First-principles data

tetragonal FePtAl₂ [#123] was studied in DFT (LDA) (remark: without LO-TO splitting), where its maximum zone-center phonon frequency (no LO-TO splitting) equals 465 cm⁻¹.
Within DFT-PBEsol, tetragonal SrPb₂Bi [#123] (+0.8% (110) biaxial strain) (remark: without LO-TO splitting) is found to have a maximum zone-center phonon frequency (no LO-TO splitting) of 127 cm⁻¹.
tetragonal CuAlSnSe₄ [#82] (-1% (001) biaxial strain) was studied in DFT-PBEsol, where its wavenumber of the lowest-lying optical phonon at the Brillouin zone centre (negative if imaginary) equals 64.41 cm⁻¹.
Within DFT-PBEsol, monoclinic CaNi₄S₄O₄ [#12] is found to have a transverse elastic wave velocity in the polycrystal of 2.750 km s⁻¹ and a Debye temperature ΘD from the average sound velocity of 389.3 K.
orthorhombic MgCa₃O₄ [#47] was studied in DFT-r2SCAN, where its ΔHf equals -3.1 eV per atom.
Within DFT-PBEsol, CuIn2SbSe2 [I-4m2] is found to have a bulk modulus B of 54 GPa.
Within DFT-PBEsol, tetragonal In₃As₂P [#119] is found to have an average volume per atom of 27 Å³/atom.
monoclinic Li₃TaO₄ [#12] was studied in DFT-HSE06, where its computed Eg (direct) equals 4.142 eV. When Li3TaO4 (alloy, Fm-3m) is measured, the smallest direct gap is 4.95 eV (diffuse reflectance).
V2Al5Zn [Cmmm] was studied in DFT-PBEsol (remark: doubtful: the cell and its end members may not have kept one structure), where its mixing energy relative to VAl₃ and VZn₃ in the I4/mmm structure equals -16.10 meV/atom.
rhombohedral PbSnSSe [#160] (at a pressure of 1.5 GPa) was studied in SevenNet-0 (machine-learned potential), where its average volume per atom equals 27 Å³/atom.
tetragonal Cs₂ZnSiTe₄ [#121] was studied in ωB97X, where its average volume per atom equals 38 Å³/atom.
Within DFT-PBEsol, LiZrIrSi [F-43m] is found to have an average volume per atom of 15 Å³/atom.
Within DFT-PBEsol, AgZnAsO4 [I-4] is found to have a ΔHf of -1.0 eV per atom.
Within DFT-PBEsol, LiInTe2 [P-3m1] (+1.5% uniaxial strain along [11-20]) is found to have an average volume per atom of 26 Å³/atom.
trigonal RbScSnBr₆ [#149] was studied in vdW-DF2 (remark: doubtful), where its average electron effective mass equals 7.67 m_0.
hexagonal Zr₂S [#194] (+1.5% strain along the [0001] axis, no transverse cell relaxation) was studied in GFN1-xTB (tight binding), where its electronic density of states near the Fermi level (within about 0.2 eV) equals 4.204 states/eV per atom, its strain-induced change in total energy equals 3.280 meV/atom and its tension-positive uniaxial stress equals 1.732 GPa.
Hg2Zn4SeTe5 [P3m1] was studied in DFT-PBEsol, where its wavenumber of the lowest-lying optical phonon at the Brillouin zone centre (negative if imaginary) equals 17.73 cm⁻¹, its average κL at 300 K equals 1.108 W m⁻¹ K⁻¹, its lattice thermal conductivity perpendicular to the c axis at 300 K equals 1.435 W m⁻¹ K⁻¹ and its isotopically pure lattice thermal conductivity κ_pure at 300 K, averaged over x, y and z equals 1.127 W m⁻¹ K⁻¹.
tetragonal Cs₂MgPbS₄ [#121] was studied in PET-OMAD-S (machine-learned potential), where its wavenumber of the lowest-lying optical phonon at the Brillouin zone centre (negative if imaginary) equals 49.00 cm⁻¹.
rhombohedral CsKLuInCl₆ [#146] was studied in DFT-r2SCAN, where its ε(0) equals 11.
orthorhombic Ga₃AlP₄ [#25] was studied in PET-OMat-S (machine-learned potential), where its ΔHf equals -0.5 eV per atom.
orthorhombic ScNb₅ [#65] was studied in DFT-HSE06, where its electronic density of states near the Fermi level (within about 0.2 eV) equals 1.166 states/eV per atom.
tetragonal Ge₃Si [#115] (under uniaxial strain of +3% in the [001] direction) was studied in GFN1-xTB (tight binding) (remark: doubtful: the gap is so narrow that the bands may be crossed or inverted), where its computed Eg (direct) equals 0.312 eV.
Within MACE-MPA-0 (machine-learned potential), orthorhombic Mg₂Cu₂AsP [#74] is found to have an average volume per atom of 16 Å³/atom.
rhombohedral Mg₅S₃SeTe [#160] was studied in DFT-PBEsol, where its computed VBM–CBM gap equals 1.2 eV.
CaCu2Al [R-3m] was studied in PET-OMAD-S (machine-learned potential), where its bulk modulus B equals 55 GPa.
Within MS2, Ge6SSe3Te2 [Pmm2] (remark: doubtful: it includes the strain energy of another functional's geometry) is found to have a ΔHf of -0.1 eV per atom.
monoclinic AlGaV₂O₈ [#8] was studied in DFT-r2SCAN, where its average volume per atom equals 11 Å³/atom.
Within DFT (LDA), monoclinic Sr₅BaO₆ [#12] is found to have a reciprocal of the direction-averaged inverse hole effective mass of 1.099 m_0.
Within DFT-PBEsol, tetragonal Na₂MgSiS₄ [#121] is found to have an ε(0) of 12.
CsMgAuS2 [Cmme] was studied in DFT-r2SCAN, where its volumetric mass density equals 5.068 g cm⁻³, its average nearest-neighbor distance equals 2.604 Å, its length of lattice vector a equals 6.409 Å, its lattice constant b equals 14.21 Å, its lattice constant c equals 6.022 Å and its mean S-site bond distance (CN = 3) equals 2.432 Å.
Within DFT-r2SCAN, orthorhombic ScAl₂GaN₄ [#25] (remark: doubtful) is found to have a reciprocal of the direction-averaged inverse hole effective mass of 0.893 m_0.
Within PET-MAD-S 1.6 (machine-learned potential), SiTeS [I212121] is found to have a G_Hill of 16.39 GPa, a Hill-averaged Young's modulus of 40.06 GPa, a frequency of the highest optical mode at Γ in the computed cell of 490.8 cm⁻¹, a mixing energy relative to SiS₂ and SiTe₂ in the I-42d structure of 38.17 meV/atom, a νH of 0.223 and a longitudinal wave velocity of the polycrystalline aggregate of 3.536 km s⁻¹.